* B2NP (P-6m2): MACE-MPA-0+D3(BJ) (machine-learned potential) volume 12 Å³ per atom
* MgO: r²SCAN volume 9 Å³ per atom; vs experiment: volume 9.34 Å³/atom (diffraction)
* TiS₃ (P2₁/m): PBE+D3(BJ) volume 18 Å³ per atom; vs experiment: volume 18.12 Å³/atom (293 K, diffraction)
* B2 TaRu: vdW-DF-cx volume 16 Å³ per atom; vs experiment: volume 16.19 Å³/atom (diffraction)
* Cd₂STe (R3̄m): PBEsol volume 23 Å³ per atom
* Tl₆VNbO₈ (Amm2), (001)-plane biaxial strain: +1.6%: PBE volume 22 Å³ per atom
* NbN (P6₃mc): MACE-MPA-0 (machine-learned potential) volume 13 Å³ per atom; vs experiment: NbN (Fm-3m): volume 10.52 Å³/atom (diffraction)
* TaNbN₂ (Cm): LDA volume 11 Å³ per atom
* Ca₂SbTaO₆ (I4/m), pressurized to 6 GPa: PET-OMat-S (machine-learned potential) volume 13 Å³ per atom
* BAlP₂ (R3m): PET-MAD-S 1.6+D3(BJ) (machine-learned potential) volume 16 Å³ per atom
* NiSn₃P₄ (I4̄2m): PBEsol volume 23 Å³ per atom
* CuAu-I ordered InGaAs₂ (P4̄m2), (001)-plane biaxial strain: -1.5%: r²SCAN volume 25 Å³ per atom
* SnGeTe₂ (Cm): PET-OMat-S (machine-learned potential) volume 31 Å³ per atom
* Ta₄N₅ (I4/m): PET-OMAD-S (machine-learned potential) volume 11 Å³ per atom
* MgZn₃O₄ (P3m1), (0001)-plane biaxial strain: +2%: rigid-ion Morse (force field) volume 12 Å³ per atom
* SnGeSi₂O₈ (Imm2), (010)-plane biaxial strain: -1%: SevenNet-0 (machine-learned potential) volume 9 Å³ per atom
* Na₄H₃F (Pm3̄m): PBEsol volume 13 Å³ per atom
* HgBa₂CuO₄ (P4/mmm): BLYP volume 20 Å³ per atom
* VReIrPt (Pmm2), -4.5% biaxial strain in the (001) plane: PBE volume 14 Å³ per atom
* D023 TiAl₃ (I4/mmm): PET-MAD-S 1.6 (machine-learned potential) volume 16 Å³ per atom
* Zr₅C₂N₃ (R3̄m): SevenNet-l3i5 (machine-learned potential) volume 13 Å³ per atom
* Hf₂CSi (R3̄m), (0001)-plane biaxial strain: -2%: PBE volume 15 Å³ per atom
* GdOs₂As₂ (P4/nmm): PBE+U volume 18 Å³ per atom
* ErCo₃Si₂ (Imma): PBE volume 13 Å³ per atom